DFT results

Q: What does BLYP give for a sheet of Zr2PtSe6 (on the lattice of HfZr2Se6)?
A: The calculated energy band gap is 0.82 eV.

Q: What does LDA+U give for MoWO6 (Pm)?
A: The cell volume per atom is 12.0 A^3/atom.

Q: What does rev-vdW-DF2 give for 1T-PtSe2 (-1% [0001] uniaxial strain)?
A: The electronic DOS in a window of about ±0.2 eV centered on the Fermi energy is 0.220 states/eV per atom, the mean Fermi speed is 4.152 10⁵ m/s, the strain energy is 0.227 meV atom⁻¹ and the stress along the uniaxial loading direction (positive for tension) is -0.329 GPa.

In the lab, Hg2La (P6/mmm) shows a volume of 25.83 Å³/atom (diffraction).
Q: What does DFT (PBEsol) give for Hg2La (P6/mmm)?
A: The cell volume per atom is 25.2 A^3/atom.

Q: What does PET-OMAD-S (machine-learned potential) give for HfGeSi4N8 (Pm)?
A: The formation energy per atom is -1.04 eV atom⁻¹.

Task: estimate the DFT-LDA result for PbCsClBr2 (P4/mmm) (-1.5% [100] uniaxial strain).
Answer: hole eff. mass (directional harmonic avg.) 0.108 m₀, strain energy 1.828 meV atom⁻¹ and stress along the uniaxial loading direction (positive for tension) -1.066 GPa

Task: estimate the DFT (PBE) result for CdPbSeTe (R3m).
Answer: cell volume per atom 29.3 A^3/atom

Task: estimate the PBE0@PBE result for Ag7LiO4 (C2/m) (biaxial ε∥ = +1.5%, (100) plane).
Answer: calculated smallest direct gap 2.017 eV

Q: What does PET-MAD-S 1.6 (machine-learned potential) give for Ti4GeC3 (P-43m)?
A: The cell volume per atom is 15.2 A^3/atom.

Task: estimate the DFT-LDA result for MgAl (R-3m) (on the lattice of InAl) (remark: doubtful: it relaxed to a cell whose proportions differ from the given one's by over 8%).
Answer: electronic DOS in a window of about ±0.2 eV centered on the Fermi energy 0.385 states/eV per atom and mean Fermi speed 12.11 10⁵ m/s

In the lab, PbTe (Fm-3m) shows a volume of 33.61 Å³/atom (298 K, diffraction).
Task: estimate the DFT-LDA result for zincblende PbTe (F-43m).
Answer: cell volume per atom 45.4 A^3/atom

Task: estimate the PBE+U result for Ti2Gd2O5Se2 (I4/mmm).
Answer: total magnetic moment per atom 0.00 Bohr magnetons per atom

Task: estimate the PET-OMat-S (machine-learned potential) result for RuRh (R-3m) (-0.75% biaxial strain in the (11-20) plane).
Answer: strain energy 2.890 meV atom⁻¹ and ⟨σ∥⟩ (tension positive) -4.487 GPa

Q: What does PET-MAD-S 1.6 (machine-learned potential) give for CaBa2Cl6 (I4/mmm)?
A: The formation energy per atom is -2.77 eV atom⁻¹.

As measured, Mg2BaSb2 (Al2CaSi2 type, P-3m1) has a density of 4.47 g/cm³ (X-ray density).
Q: What does DFT (PBEsol) give for Mg2BaSb2 (Cmc21)?
A: The crystal density is 4.703 g cm⁻³, the mean nearest-neighbour distance is 2.972 Å, the a is 4.575 Å, the unit cell dimension b is 18.71 Å, the unit-cell edge length c is 7.086 Å and the mean distance between the Mg site and its first-shell neighbors is 3.201 Å.

Q: What does DFT (PBE) give for Pd4GeSi3 (Pmc21)?
A: The electronic DOS in a window of about ±0.4 eV centered on the Fermi energy is 0.261 states/eV per atom.

Task: estimate the DFT (PBE) result for Al5NP4 (Imm2) (+0.8% uniaxial strain along [010]).
Answer: a 3.730 Å, unit cell dimension b 19.01 Å, unit-cell edge length c 5.193 Å, crystal density 2.460 g cm⁻³, mean nearest-neighbour distance 2.199 Å and shortest center-to-vertex distance in the N coordination polyhedron 1.936 Å

Q: What does DFT (PBEsol) give for GaScYN3 (Imm2) (fixed YScInN3 cell)?
A: The mean nearest-neighbour distance is 2.225 Å and the mean distance d_avg of the 6 nearest atoms from the Ga site is 2.325 Å.

Task: estimate the PBE+D3(BJ) result for PtHf3S8 (P2/m).
Answer: incompressibility 38 GPa

Q: What does TPSS give for Si2P2O (Cmc21)?
A: The hole eff. mass (directional harmonic avg.) is 0.853 m₀.

Q: What does DFT (PBE) give for Cr4FeCoS8 (F-43m) (remark: not the ground state; doubtful: it includes the strain energy of another functional's geometry)?
A: The formation energy per atom is -0.58 eV atom⁻¹.

Q: What does MACE-MPA-0 (machine-learned potential) give for C15 V2Zr (biaxial ε∥ = -2.4%, (001) plane)?
A: The strain energy is 7.121 meV atom⁻¹ and the ⟨σ∥⟩ (tension positive) is -3.131 GPa.

Task: estimate the DFT (PBE) result for CoPt3GeSi3 (Pm).
Answer: electronic DOS in a window of about ±0.2 eV centered on the Fermi energy 0.304 states/eV per atom

Q: What does DFT (PBEsol) give for TaMo3 (Pm-3n)?
A: The cell volume per atom is 16.2 A^3/atom.

When unstrained In2CdSe4 (tetragonal pseudocubic, P-42m) is measured, the density is 5.54 g/cm³. When unstrained In2CdSe4 (α, P-42m) is measured, a = 5.81, c = 5.81 Å (300 K).
Q: What does r2SCAN meta-GGA give for pseudocubic In2CdSe4 (biaxial ε∥ = -0.5%, (001) plane)?
A: The a is 5.807 Å, the unit-cell edge length c is 6.065 Å, the crystal density is 5.343 g cm⁻³, the mean nearest-neighbour distance is 2.616 Å, the shortest center-to-vertex distance in the Cd coordination polyhedron is 2.659 Å and the longest Cd–X distance (X = first-shell neighbor) is 2.659 Å.

As measured, unstrained VBiO4 (Pbcn) has a volume of 13.46 Å³/atom (diffraction).
Q: What does DFT (PBEsol) give for VBiO4 (P4/nbm) (biaxial ε∥ = +1%, (001) plane)?
A: The cell volume per atom is 12.6 A^3/atom.

Task: estimate the DFT (PBEsol) result for Cr2Hg4As3I3 (Pm) (biaxial ε∥ = +0.75%, (100) plane).
Answer: cell volume per atom 30.3 A^3/atom

Q: What does DFT (PBEsol) give for thortveitite-type Mg2As2O7 (biaxial ε∥ = +3%, (010) plane)?
A: The strain energy is 9.899 meV atom⁻¹ and the ⟨σ∥⟩ (tension positive) is 4.432 GPa.

As measured, Pt (Fm-3m) has a bulk modulus of 282.7 GPa (298 K).
Q: What does AM05 give for Pt (Fm-3m)?
A: The incompressibility is 294 GPa.

Task: estimate the PBE+D3(BJ) result for NbMoS2Se2 (P-6m2).
Answer: formation energy per atom -0.89 eV atom⁻¹

Q: What does GFN1-xTB (tight binding) give for CaF2-type CoSi2 (biaxial ε∥ = -2%, (001) plane) (remark: without LO-TO splitting)?
A: The highest-frequency Γ mode without LO–TO splitting is 353 cm^-1.

Q: What does DFT (PBEsol) give for NiCoSi4 (P4/mmm) (biaxial ε∥ = +2%, (001) plane)?
A: The electronic DOS in a window of about ±0.2 eV centered on the Fermi energy is 0.188 states/eV per atom, the strain energy is 7.367 meV atom⁻¹ and the ⟨σ∥⟩ (tension positive) is 4.347 GPa.